Hg2Zn3MgTe6 (C2, no. 5), -0.8% biaxial strain in the (001) plane / HSE / volume 31.5 Å^3/atom
LiNbO3-type TiZnO3, +2.4% uniaxial strain along [0001] / rigid-ion Morse (force field) / volume 10.2 Å^3/atom
In8As3Sb5 (R3m) / r²SCAN / volume 32.7 Å^3/atom
AlAgSiTe2Se2 (C2, no. 5), C2 order with 100% unlike pairs / PET-OMAD-S (machine-learned potential) / volume 26.7 Å^3/atom
Ag4Zn5Al (P4/mmm) / MACE-MPA-0 (machine-learned potential) / volume 16.0 Å^3/atom
WTi2S2Se4 (P3m1, no. 156) / r2SCAN+D3(BJ) / volume 21.1 Å^3/atom
orthorhombic WO3 (Pbcn, no. 60) / HSE / volume 13.8 Å^3/atom [lab value: WO3 (P21/c): volume = 13.22 Å³/atom (diffraction)]
VCs2I5Br (I4mm, no. 107) / HSE / volume 43.6 Å^3/atom
Au2PtLa (C2/c, no. 15), +2.4% uniaxial strain along [100] / r²SCAN / volume 21.8 Å^3/atom
MnP-type WP, +1.5% uniaxial strain along [010] / PET-OMAD-S (machine-learned potential) / volume 14.4 Å^3/atom [lab value: unstrained WP (Pnma): volume = 14.39 Å³/atom (diffraction)]
Pd2GeO6 (C2/m, no. 12) / rev-vdW-DF2 / volume 11.5 Å^3/atom
Hg8SeTe7 (Pmm2) / HISS / volume 33.8 Å^3/atom
Hg3MnSe4 (P-43m, no. 215), +1% biaxial strain in the (111) plane / MACE-MPA-0 (machine-learned potential) / volume 30.0 Å^3/atom
Co2FeAl (Fm-3m), +2.4% biaxial strain in the (110) plane / PET-OMat-S (machine-learned potential) / volume 11.9 Å^3/atom
LuSr2O3F (P4/nmm, no. 129) / SevenNet-0+D3(BJ) (machine-learned potential) / volume 16.4 Å^3/atom
Ga3Al3P4N2 (P3m1), -1.2% biaxial strain in the (11-20) plane / r2SCAN+D4 / volume 16.5 Å^3/atom
ordered Zn0.25Cd0.75Se0.25Te0.75 (R3m, no. 160) / PET-OMAD-S (machine-learned potential) / volume 31.2 Å^3/atom
C9H8BrNO2 (P-1), at 4 GPa / rVV10 / volume 8.7 Å^3/atom [lab value: C9H8BrNO2 (P-1) at ambient pressure: volume = 11.08 Å³/atom (296 K, diffraction)]
Pb3Ge5Se2Te6 (Cm, no. 8) / r²SCAN / volume 29.8 Å^3/atom
ordered In0.25Ga0.75As0.25Sb0.75 (Amm2, no. 38) / LDA / volume 27.5 Å^3/atom
Cd2Cu2Ba2O5 (C2/m, no. 12) / HSE / volume 15.5 Å^3/atom
Cr4Mo2NbZrC4 (I4mm, no. 107), at 2.5 GPa / r2SCAN+SOC / volume 11.4 Å^3/atom
SnCuNi2 (Fm-3m, no. 225), -1% biaxial strain in the (111) plane / r2SCAN+SOC / volume 12.8 Å^3/atom [lab value: unstrained SnCuNi2 (Fm-3m): volume = 13.05 Å³/atom (diffraction)]
FeB-type MnB (Pnma), -0.75% biaxial strain in the (010) plane / r²SCAN / volume 8.2 Å^3/atom [lab value: unstrained MnB (Pnma): volume = 8.59 Å³/atom (300 K, diffraction)]